DFT results

formula, space group, case, experiment, method, remark, result
VCo2Si3, "R3m, rhombohedral", "(11-20) surface plane, 7.5 Å film", -, LDA, -, DOS within ~0.2 eV of E_F 0.675 states/eV per atom
Y4OsBr4, "C2/c, monoclinic", "Co_Os defect, 1 in 4", -, PBEsol, -, total magnetization of the cell 1 Bohr magnetons; largest atomic spin magnetic moment 0.936 Bohr magnetons
Ba4Ir2O9, P-3m1, "Se substituting for O (6-fold site), 1 in 18", -, HSE06, doubtful, substitutional energy 2.6 eV
In4Ga2P5As, Cm, "neutral In vacancy (site 1 of 4), 36-atom cell, from the pure elements", -, HSE06, doubtful: it includes the strain energy of another functional's geometry, formation energy 4.2 eV
Ca2HgI4, "R-3m, rhombohedral", "two-dimensional (2D) nanosheet, 2 layers", -, LDA, -, VBM depth below vacuum 6.4 eV
Al3PAs2, Imm2, "(010) surface, 6.0 Å film", -, WC, -, VBM depth below vacuum 5.4 eV
Hf2GaC, "R-3m, rhombohedral", -, -, PET-MAD-S 1.6 (machine-learned potential), -, heat of formation -0.9 eV per atom
Sr3V2AsO7, "Cm, monoclinic", close pair, -, PET-OMat-S (machine-learned potential), -, E_int of the pair (< 0 for attraction) -2.657 eV
Bi3SbS6, "Cmc2_1, orthorhombic", "(1 1 0) surface plane, 8.5 Å film", -, sX-LDA, -, calculated minimum direct band gap 1.946 eV
CaHOAt, C2/m, "(010) surface, 8.3 Å film", -, r2SCAN, -, surface formation energy 0.3 J m⁻²
VW, -, "film, in (001) orientation,, about 9 Å thick ({110} on the underlying cubic axes), with Hf for the outermost V", -, MS-PBEl, -, work function φ 4.5 eV
γ′-Ni3Al, -, "Mn_Al defect, 1 in 8", -, HSE06, -, substitutional energy 1.0 eV
TiW2Mn, "F-43m, cubic", "(1 1 0) surface plane, 10.8 Å film", -, BLYP, doubtful: it includes the strain energy of another functional's geometry, surface formation energy 2.3 J m⁻²
Sn2Se3, "Pnma, orthorhombic", -, -, r2SCAN, -, average volume per atom 28 Å³ per atom
La4ZnAl2, R-3m, "(10-11) surface, 8.9 Å film", -, PBEsol, -, work function φ 3.1 eV
RuCo5Ni4, "Pm, monoclinic", -, -, BEEF-vdW, doubtful: it includes the strain energy of another functional's geometry, heat of formation 0.0 eV per atom
Ti4C3O, Cmmm, "neutral O vacancy, 32-atom cell", -, r2SCAN, -, mean radial displacement of the defect's first coordination shell (positive outward) 0.041 Å; maximum host-atom displacement 0.059 Å
Hf6NO, "P-31c, trigonal", -, -, mBEEF, -, DOS within ~0.4 eV of E_F 0.518 states/eV per atom
SrCaAu2Sn2, "P-3m1, trigonal", "Eu_Sr defect, 1 in 6", -, r2SCAN, -, substitutional energy 0.0 eV
Zr2PtSi2Ge, -, "film, in (100) orientation,, about 8 Å thick (on the ordered crystal's own axes)", -, HSE12, -, calculated E_g 0.0 eV
HfTi2VSe8, "P2/m, monoclinic", "two-dimensional (2D) nanosheet, 2 layers", -, rVV10, -, DOS within ~0.2 eV of E_F 0.438 states/eV per atom; degree of spin polarisation around E_F 74.04 %; largest atomic spin magnetic moment 1.214 Bohr magnetons
Y2Zn2Al, "P4/mbm, tetragonal", "(1 0 0) surface plane, 6.9 Å film", -, HSE12, -, work function φ 2.9 eV
MgZnGe3O8, "Cm, monoclinic", -, -, SevenNet-l3i5 (machine-learned potential), -, heat of formation -1.8 eV per atom
cubic antiperovskite Ca3GeO, -, "S_O defect, 1 in 8", "undoped Ca3GeO (Imma): band gap = 0.8 eV (powder, diffuse reflectance)", r2SCAN, -, calculated largest spacing between adjacent energy levels near the Fermi level 0.270 eV; calculated energy gap between occupied and unoccupied states 0.270 eV
Ti, "R-3m, rhombohedral", -, Ti (P63/mmc): volume = 17.64 Å³/atom (diffraction), r2SCAN, -, average volume per atom 17 Å³ per atom
In2NP, "Pmm2, orthorhombic", -, -, r2SCAN, -, a-axis lattice constant 3.834 Å; b-axis lattice constant 11.81 Å; cell length c 5.320 Å
Sr2Au3Al6, "P-62m, hexagonal", "(10-10) surface plane, 6.9 Å film", -, vdW-DF2, doubtful, DOS within ~0.2 eV of E_F 0.587 states/eV per atom
Mn2FePt2Ni7, "Cmmm, orthorhombic", "V_Ni^0 defect (next to 2 Fe, 2 Mn and 8 Ni), 24-atom cell", -, r2SCAN, -, mean radial displacement of the defect's first coordination shell (positive outward) -0.011 Å; maximum host-atom displacement 0.069 Å
LaAg5, F-43m, "neutral B interstitial, 24-atom cell, La-rich", -, r2SCAN, -, formation energy 2.0 eV
BaInBi4, F-43m, -, -, WC, -, 589 nm reflectivity 65.84 %; optical constant n at 589 nm 2.258; imaginary refractive index (589 nm) 3.978; optical constant n at 193 nm 0.592; imaginary refractive index (193 nm) 1.822
TiS, P-6m2, -, -, PBEsol+DMFT, -, largest local d moment surviving at long times in the paramagnet 0.063 Bohr magnetons; largest instantaneous d-electron local moment 1.581 Bohr magnetons; quasiparticle mass enhancement 1.196
Zr10Ga3Sb3, "P-62m, hexagonal", -, -, HSE06, -, DOS within ~0.4 eV of E_F 0.432 states/eV per atom